According to DFT (PBE), BaSrAuSb (F$\bar{4}$3m, no. 216) has a formation energy per atom of -0.94 eV per atom. According to DFT (PBE), LaMn2B2 (I4/mmm) has a formation energy per atom of -0.26 eV per atom. According to r2SCAN+rVV10, brannerite-type CdV2O6 (C2/m) has an atomic volume of 11.7 Å^3/atom. When it is measured, the volume is 12.01 Å³/atom (diffraction). At the r2SCAN+rVV10 level, GdLuCu$_{2}$Se$_{4}$ (P2/m, no. 10) shows a formation energy per atom of -1.39 eV per atom. According to r2SCAN meta-GGA, LiLuS$_{2}$ (R$\bar{3}$m, no. 166) has a shear modulus of 35 GPa and an elastic modulus of 87 GPa. At the r2SCAN meta-GGA level, Y$_{2}$SiIBr (P3m1, no. 156) shows a total magnetic moment per atom of 0.00 Bohr magnetons per atom. According to r2SCAN+rVV10, Rb$_{2}$WNCl$_{5}$ (I4/mmm, no. 139) has an atomic volume of 27.2 Å^3/atom. At the r2SCAN+U level, Ni2Fe5RuO12 (R32) shows a total magnetic moment per atom of 0.00 Bohr magnetons per atom. According to r2SCAN meta-GGA, Na$_{3}$CuFeO$_{4}$ (C222$_{1}$, no. 20) has a D$_{calc}$ of 3.66 g/cc, a formation energy with respect to competing phases of 89 meV/atom and a cohesive energy of 3.98 eV per atom. According to HSE06 hybrid DFT, Cs$_{2}$TlInF$_{6}$ (Fm$\bar{3}$m, no. 225) has a total magnetic moment per atom of 0.00 Bohr magnetons per atom. According to r2SCAN meta-GGA, Ba$_{2}$TaO$_{3}$N (Pnma, no. 62) has a total magnetic moment per atom of 0.00 Bohr magnetons per atom. According to r2SCAN meta-GGA, ReCoNi2 (Pmmn) has a D$_{calc}$ of 13.23 g/cc, a formation energy with respect to competing phases of 106 meV/atom, a cohesive energy of 5.34 eV per atom and a density of states at the Fermi level of 0.57 per eV per atom. At the r2SCAN meta-GGA level, PON (Pmn2$_{1}$, no. 31) shows a shear modulus of 88 GPa and an elastic modulus of 201 GPa. According to r2SCAN+rVV10, IrSeI (P3m1, no. 156) has a D$_{calc}$ of 9.05 g/cc and a cohesive energy of 4.10 eV per atom. According to r2SCAN+rVV10, La2TeI4 (C2/m) has a theoretical minimum direct band gap of 1.53 eV. According to DFT (PBE), K2ZnTe2 (Ibam) has a formation energy per atom of -0.88 eV per atom.